According to PBEsol+D3(BJ), LaAuCuGa2 in P4/nmm (remark: doubtful: it includes the strain energy of another functional's geometry) has a formation energy of -0.57 eV/atom. At the PBEsol level, Fe4PtAl2 in R-3m (at 2 GPa) shows a volume of 12.1 Å³/atom. According to r²SCAN+SOC, Fe2NiPt in P4/mmm has a net magnetic moment of 1.74 μB/atom. According to PBEsol, ScCuS2O8 in C2/m has a volume of 14.7 Å³/atom. At the PBEsol level, Y2TiAg6 in P6/mmm shows a lowest optical phonon at the zone centre (negative if imaginary) of 50.61 cm⁻¹. According to EAM (force field), Ni5Co2Pt4 in Cm has a shear modulus (Hill average) of 57.70 GPa, a Young's modulus (Hill average) of 158.0 GPa, a Poisson's ratio (Hill average) of 0.369, a longitudinal speed of sound in a polycrystal of 4.324 km/s, a transverse speed of sound in a polycrystal of 1.968 km/s and an elastic Debye temperature of 287.9 K. At the rVV10 level, C18H4F4N4S4 in P-1 (at 3 GPa) shows a volume of 10.6 Å³/atom. In the lab, C18H4F4N4S4 (P-1) at ambient pressure shows a volume of 12.15 Å³/atom (93 K, diffraction). According to r2SCAN, B5P2Bi2Sb in R3m (-3.6% biaxial strain in the (11-20) plane, other dimensions held) has an energy relative to the unstrained cell of 41.79 meV/atom and a mean in-plane stress, positive in tension of -12.17 GPa. According to rev-vdW-DF2, ZrWSnS6 in P3m1 has a density of states within about 0.2 eV of the Fermi level of 0.228 states/eV per atom. According to HISS, NbSnPtTe6 in R3 has a calculated band gap of 0.00 eV. At the MS-PBEl level, HfTa2Mn3 in I4/mmm (I4/mmm order with 67% unlike pairs) shows a net magnetic moment of 0.00 μB/atom. At the PET-OMat-S (machine-learned potential) level, LaTlSe2 in R-3m shows a bulk modulus of 34 GPa. According to PBEsol, Ti3Nb2Mo2 in C2/m (remark: without LO-TO splitting) has a highest zone-center phonon frequency of 257 cm-1. According to r2SCAN, 1:2 ordered perovskite barium cobalt niobate (+6.75% shear strain between [0001] and [11-20]) has a largest spin moment on one atom of 2.665 μB. When unstrained Ba3CoNb2O9 (P-3m1) is measured, the ordered moment is 1.02 μB (for Co, 0.244 K, neutron powder diffraction). At the r²SCAN+D4 level, B8 barium oxide (-3% biaxial strain in the (10-10) plane) shows a mean electron effective mass of 0.57 m_e. Measurements on unstrained BaO (phase not stated) find an electron mass of 0.86 m_e (500 to 700 K, polaron, Hall mobility). At the r2SCAN level, BaVSe3 in Pm-3m shows a volume of 25.1 Å³/atom. As measured, BaVSe3 (P63/mmc) has a volume of 24.87 Å³/atom (diffraction). At the r2SCAN level, Ta2CrRu in Fm-3m shows a lattice constant a of 6.240 Å, a density of 14.07 g/cm³ and a mean distance to the nearest neighbour of 2.702 Å. At the GW (G0W0 from HSE06) level, C6H14N4O4S2 in P-1 (at 0.5 GPa) shows a calculated band gap of 6.01 eV. At the SevenNet-0 (machine-learned potential) level, RuAgF6 in P-31c shows a lowest optical phonon at the zone centre (negative if imaginary) of 42.90 cm⁻¹. At the PBEsol level, BaTl2Se2O8 in R-3m (remark: doubtful) shows a hole mass (harmonic mean over directions) of 2.458 m_e. At the vdW-DF-cx level, Ni in R-3m shows a volume of 10.5 Å³/atom. Experimentally, Ni (Fm-3m) has a volume of 10.94 Å³/atom (diffraction). At the PBEsol level, FePd2Ni5 in I4/mmm (at 6 GPa) shows a net magnetic moment of 0.79 μB/atom. At the PBEsol level, nickel germanide in P213 (-1% uniaxial strain along [111]) (remark: doubtful: the average over energy may be far from the value at the Fermi level itself, and can even change the other way) shows a density of states within about 0.2 eV of the Fermi level of 0.409 states/eV per atom. According to PBEsol, Nb4Cu3 in P6/mmm has a density of states within about 0.2 eV of the Fermi level of 0.896 states/eV per atom, a shear modulus (Hill average) of 74.87 GPa, a Young's modulus (Hill average) of 198.2 GPa, an elastic constant C11 of 284.1 GPa, an elastic constant C12 of 167.4 GPa and an elastic constant C13 of 102.9 GPa. At the PBEsol level, Ag2Co3 in I4/mmm shows a net magnetic moment of 0.99 μB/atom. At the LDA level, C3H12AlN in R3m (on the lattice of C3H12GaN) shows a calculated smallest direct gap of 5.227 eV. At the r2SCAN level, La2PdNiSn2 in P-6m2 (remark: doubtful: it relaxed to a cell whose proportions differ from the given one's by over 8%) shows a volume of 25.1 Å³/atom. At the r2SCAN level, GaAlB2P4 in P3m1 shows a hole mass (harmonic mean over directions) of 0.373 m_e. At the PBEsol level, CdBe4S2Se3 in I-4m2 shows a volume of 17.6 Å³/atom. At the LDA level, C24H12Cl4N4O2S8 in P-1 shows a calculated band gap of 0.00 eV. At the r2SCAN level, V5Mo3 in P4/mmm (+2.4% uniaxial strain along [001]) shows a mean transverse strain of -0.757 %. At the r2SCAN level, AgCdF3 in Pm-3m shows a mean electron effective mass of 0.46 m_e.